DD-r²SCANH with spin-orbit coupling predicts that wittichenite (BiCu3S3) has a computed E_g of 1.16 eV. Experiment gives it an optical gap of 1.4 eV (direct forbidden Tauc fit, optical absorption).
DD-r²SCANH predicts that Sc2TiO5 (Pnma) has a computed E_g of 4.39 eV.
HSE06 predicts that Gd2ZrO5 (C2/c) has a computed E_g of 4.72 eV.
DD-r²SCANH with spin-orbit coupling gives AlGeTe3 (P-31m, #162) a computed E_g of 1.55 eV.
HSE06 gives Suzuki-type Na6MgCl8 a computed E_g of 6.66 eV.
r²SCAN+rVV10 predicts that CrTeBr (Pmmn, #59) has a computed E_g of 0.00 eV.
HSE06 gives AgPN2 (I-42d) a computed E_g of 3.38 eV.
HSE06 predicts that Sr2La2MgTi3O12 (P1) has a computed E_g of 3.59 eV.
r²SCANh gives Ba3GeO4 (Pmn21) a computed E_g of 3.55 eV.
r2SCAN gives CaGdO2 (R-3m, #166) a computed E_g of 0.00 eV.
r²SCANh predicts that lead(II,IV) oxide (P4_2/mbc, #135) has a computed E_g of 2.16 eV. Experiment gives Pb3O4 (P42/mbc) a band gap of 2.25 eV (red lead).
r2SCAN predicts that Mg3Ag5 (Cmmm, #65) has a computed E_g of 0.00 eV.
HSE06 gives Cu2GaAlSe2S2 (C2) a computed E_g of 2.19 eV.
HSE06 predicts that Mg3ZnSe4 (Pmn2_1, #31) has a computed E_g of 3.31 eV.
HSE06 predicts that KInTe2 (I4/mcm, #140) has a computed E_g of 1.72 eV.
G0W0 with spin-orbit coupling gives YAlTeO6 (P312) a computed E_g of 6.46 eV.
HSE06 gives AgCuHgSnS4 (I-4) a computed E_g of 0.75 eV.
r²SCAN0 gives Ba2ZnTeO6 (Fm-3m) a computed E_g of 4.16 eV. When Ba2ZnTeO6 (12-layer polytype, R-3m) is measured, the band gap is 3.52 eV (powder, UV-visible absorption).
HSE06 gives CdGaSbS (R3m, #160) a computed E_g of 0.87 eV.
HSE06 gives Zn2Al2O5 (R3m) a computed E_g of 3.98 eV.
HSE06 predicts that δ-Ce11O20 has a computed E_g of 0.08 eV.
HSE06 gives In2Se2S (P61) a computed E_g of 2.20 eV.
r2SCAN predicts that Y5Sb4S (I4/m, #87) has a computed E_g of 0.00 eV.
HSE06 gives M-LiTa3O8 a computed E_g of 4.99 eV.
r2SCAN predicts that Nb5Rh (C2/m, #12) has a computed E_g of 0.00 eV.
HSE06 predicts that Ca2FeNbO6 (P21/c) has a computed E_g of 3.53 eV.
HSE06 gives NaGaP (C2/m, #12) a computed E_g of 1.03 eV.
r²SCAN+rVV10 predicts that Hf4PdC3 (P6_3/mmc, #194) has a computed E_g of 0.00 eV.
r²SCANh gives O'3-sodium nickelate a computed E_g of 1.71 eV.
r²SCAN+rVV10 gives Pd4As3Se5 (R3, #146) a computed E_g of 0.00 eV.
HSE06 gives Ag2CrF8 (P-1, #2) a computed E_g of 2.76 eV.
HSE06 predicts that AgGaSnSe4 (I-4) has a computed E_g of 1.83 eV. When AgGaSnSe4 (tetragonal) is measured, the band gap is 1.7 eV.